{"formula": "La8Sc7IrO24", "sg": "P-1", "case": "(1 1 -1) facet", "xc": "DFT (r2SCAN)", "surface energy [J/m2]": 1.4}
{"formula": "Mg2IrCu3", "sg": "R-3m", "xc": "DFT (r2SCAN)", "formation energy [eV/atom]": -0.2}
{"formula": "LaAg3Au", "sg": "P2_1/m", "case": "(1 0 -2) facet", "xc": "DFT (r2SCAN)", "surface energy [J/m2]": 0.9}
{"formula": "LiGe26Te27", "sg": "Fm-3m", "xc": "HSEsol", "calculated band gap [eV]": 0.0}
{"formula": "Ti2Ta2Ni2C", "sg": "I-4m2", "xc": "DFT (r2SCAN)", "density [g/cm³]": 10.30, "energy above competing phases [meV/atom]": 14, "cohesive energy [eV/atom]": 6.54, "states at Fermi level [per eV per atom]": 0.80}
{"formula": "Rb3AgNb4(PO4)8", "sg": "P1", "xc": "hybrid DFT (HSE06)", "net magnetic moment [μB/atom]": 0.0}
{"formula": "CsC2AsH6Se2", "sg": "C2/c", "xc": "hybrid DFT (HSE06)", "calculated band gap [eV]": 3.5}
{"formula": "CoRh4", "sg": "R-3m", "xc": "DFT (r2SCAN)", "largest atomic moment [μB]": 2.16, "magnetisation [T]": 0.42, "size of the spin polarisation at Fermi level [%]": 17, "lead of parallel spins over the best other order [meV per magnetic atom]": 8}
{"formula": "Pd5Te8Se2", "sg": "Cm", "xc": "r2SCAN+rVV10", "bulk modulus [GPa]": 64}
{"formula": "ZrNb2Te6", "sg": "C2/m", "xc": "r2SCAN+D4", "bulk modulus [GPa]": 29}
{"formula": "Gd3InO6", "sg": "Ia-3", "case": "(1 1 1) facet, on: cation", "xc": "DFT (r2SCAN)", "remark": "with the H2O split", "adsorption energy of H2O on a metal or metalloid ion [eV]": -2.15}
{"formula": "Mg3WN4", "sg": "Pmn21", "xc": "hybrid DFT (HSE06)", "calculated least direct gap [eV]": 4.98, "calculated band gap with spin-orbit coupling [eV]": 4.81}
{"formula": "Ruddlesden–Popper Ca3Mn2O7", "sg": "Cmc2_1", "observed": "band gap = 1.29 eV (polycrystal, 295 K, diffuse reflectance)", "xc": "r2SCAN+U+rVV10", "calculated least direct gap [eV]": 1.62}
{"formula": "Ca3FeRhO6", "sg": "R-3c", "case": "(11-20) facet", "xc": "DFT (r2SCAN)", "surface energy [J/m2]": 1.1}
{"formula": "HfZr3O", "sg": "R-3", "case": "(11-26) surface", "xc": "DFT (r2SCAN)", "work function [eV]": 3.6}
{"formula": "LiAsF6", "sg": "R-3", "xc": "r2SCAN+rVV10", "shear modulus [GPa]": 25, "Young's modulus [GPa]": 59}
{"formula": "K2AgVS4", "sg": "Fddd", "case": "(0 0 1) facet", "xc": "DFT (r2SCAN)", "ionization energy [eV]": 4.8}
{"formula": "2H delafossite silver aluminate", "xc": "DFT (r2SCAN)", "net magnetic moment [μB/atom]": 0.0}
{"formula": "KTaSBr4", "sg": "C2", "case": "(1 0 0) facet", "xc": "band alignment (HSE06, as a correction to r2SCAN+rVV10)", "limiting barrier from rutile TiO2 by HSE06 [eV]": -0.91, "barrier for holes from rutile TiO2 by HSE06 [eV]": -0.91, "barrier for electrons from rutile TiO2 by HSE06 at the most stable face [eV]": 0.34}
{"formula": "Sc4PtTe", "sg": "Pnma", "xc": "DFT (r2SCAN)", "density [g/cm³]": 6.36, "energy above competing phases [meV/atom]": 10, "cohesive energy [eV/atom]": 4.98, "states at Fermi level [per eV per atom]": 0.74}
{"formula": "Hf4Cd2N", "sg": "Fd-3m", "case": "(2 1 0) facet", "xc": "r2SCAN+rVV10", "surface energy [J/m2]": 1.9}
{"formula": "Hf4PdAu", "sg": "P4/mmm", "xc": "DFT (r2SCAN)", "volume [Å³/atom]": 20}
{"formula": "Hg3Al2Se6", "sg": "R3", "xc": "DFT (r2SCAN)", "net magnetic moment [μB/atom]": 0.0}
{"formula": "Ti2ON2", "sg": "P1", "xc": "DFT (r2SCAN)", "electronic permittivity by r2SCAN": 9.98}